DFT results

compound & space group & system & theory & cell volume per atom [Å^3/atom] & lab value \\
\hline
Ru2NiAl3 & P-3m1 & - & WC & 12.8 & - \\
W2Ta & Cmmm & - & HSEsol & 16.1 & - \\
Sn2SeS3 & R-3m & -2.4% biaxial strain in the (0001) plane & DFT (r2SCAN) & 23.6 & - \\
SnB2TiO6 & R-3 & -0.8% biaxial strain parallel to (11-20) & DFT (r2SCAN) & 11.0 & - \\
hexagonal La2O3 & P-3m1 & -1.5% uniaxial strain along [11-20] & DFT (r2SCAN) & 16.4 & unstrained La2O3 (Ia-3): volume 18.62 Å³/atom (diffraction) \\
SrZn2GeSi & Fmm2 & - & r2SCAN+SOC & 19.6 & - \\
Mo2Co & I4/mcm & - & EAM (force field) & 14.3 & - \\
Cu3InSb & P-6m2 & - & hybrid DFT (HSE06) & 17.9 & - \\
magnesium oxide & P42/mnm & - & hybrid DFT (HSE06) & 12.4 & MgO (Fm-3m): volume 9.31 Å³/atom (296 K, diffraction) \\
ZrTiC & Pmmn & - & PET-MAD-S 1.6 (machine-learned potential) & 15.3 & - \\
open-framework silicon (Si24) & Cmcm & +1% biaxial strain parallel to (010) & SCAN+rVV10 & 21.8 & unstrained Si (Fd-3m): volume 20.02 Å³/atom (300 K, diffraction) \\
Sn2Bi2Te5 & Cm & - & hybrid DFT (HSE06) & 35.2 & - \\